InAs by PET-OMAD-S (machine-learned potential) → V/N 28.3 Å^3/atom [experiment: volume 27.79 Å³/atom (diffraction)]
CuRhAl2 (P4/mmm) by MACE-MPA-0 (machine-learned potential) → second-order elastic constant C44 100.6 GPa, Poisson's ratio ν_H in the Hill approximation 0.339, speed of sound (longitudinal, polycrystalline) 6.081 km s⁻¹, shear sound speed (polycrystalline) 3.002 km s⁻¹, elastic-constant Debye temperature T_D 423.1 K
cubic InN by GFN1-xTB (tight binding) → V/N 17.4 Å^3/atom [experiment: InN (P63mc): volume 15.39 Å³/atom (diffraction)]
Mo, uniaxial strain ∥ [111]: +3% by GGA-PBE → theoretical band-gap energy 0.00 eV [experiment: unstrained Mo (Im-3m): band gap 0 eV (a metal, no gap)]
In2AlP2Sb (I-4m2) by HSE06@PBE → theoretical smallest direct gap 1.076 eV
LaNi (Cmcm) by PBEsol+SOC → electronic density of states near the Fermi level (within about 0.2 eV) 0.828 states/eV per atom, ⟨v_F⟩ 3.900 10⁵ m/s
CuAu-ordered Ga2PAs, under biaxial strain of +1.5% in the (001) plane by PBE0@PBE → theoretical smallest direct gap 2.346 eV [experiment: GaP0.5As0.5 (alloy, F-43m): smallest direct gap 2.04 eV (polycrystal, 1e+17 carriers per cm³, 300 K, electroreflectance)]
rutile MgF2 (P42/mnm) by GGA-PBEsol → cell length a 4.641 angstrom, unit cell dimension c 3.064 angstrom, ρ 3.135 g cm⁻³, mean nearest-neighbour distance 1.991 angstrom, distance from fluorine to the closest atom in its first coordination shell 1.991 angstrom, distance from F to its farthest first-shell neighbor 2.003 angstrom [experiment: a = 4.623, c = 3.052 Å (rutile, single crystal, 298 K, single-crystal X-ray diffraction), density 3.148 g/cm³ (sellaite)]
HfTaNb2C4 (I-4m2) by r²SCAN (remark: without LO-TO splitting) → top zone-centre optical mode 650 cm-1
RuO2 (P42/mnm), lattice parameters set to RhO2 values by GGA-PBEsol → bulk resistivity at room temperature 41.2 micro-ohm cm [experiment: unstrained RuO2 (P42/mnm): resistivity 40 μΩ cm (298 K)]
α-Sn (Fd-3m) by PET-OMat-S (machine-learned potential) → V/N 36.8 Å^3/atom [experiment: volume 34.19 Å³/atom (diffraction)]
antifluorite Rb2S (Fm-3m) by WC → theoretical band-gap energy 2.07 eV
hcp Y (P63/mmc) by RPBE → electronic density of states near the Fermi level (within about 0.2 eV) 1.921 states/eV per atom, ⟨v_F⟩ 2.682 10⁵ m/s
Pt2Si (I4/mmm), +0.5% biaxial strain in the (001) plane by GGA-PBEsol → electronic density of states near the Fermi level (within about 0.2 eV) 0.262 states/eV per atom, ⟨v_F⟩ 10.02 10⁵ m/s, Drude plasma energy ħω_p averaged over directions 7.201 eV, intraband plasma energy for polarisation parallel to the basal plane 6.038 eV, c-axis unscreened plasma energy 9.091 eV, direction-averaged ρλ 10.68 10⁻¹⁶ Ω m²
WMoAgAl5 (P4/mmm) by GGA-PBE (remark: doubtful) → electronic density of states near the Fermi level (within about 0.2 eV) 0.166 states/eV per atom
TaMo (P4/nmm) by GGA-PBEsol → electronic density of states near the Fermi level (within about 0.2 eV) 0.604 states/eV per atom, ⟨v_F⟩ 7.092 10⁵ m/s, G_Hill 102.2 GPa, VRH-averaged elastic modulus E 269.4 GPa, second-order elastic constant C11 415.1 GPa, second-order elastic constant C12 166.7 GPa